First-principles data

| crystal | space group | system | measured | method | volume [Å³/atom] |
|---|---|---|---|---|---|
| NiMn | P4/mmm | -0.75% uniaxial strain along [001] | unstrained NiMn (P4/mmm): volume = 11.89 Å³/atom (diffraction) | GGA-PBEsol | 11.0 |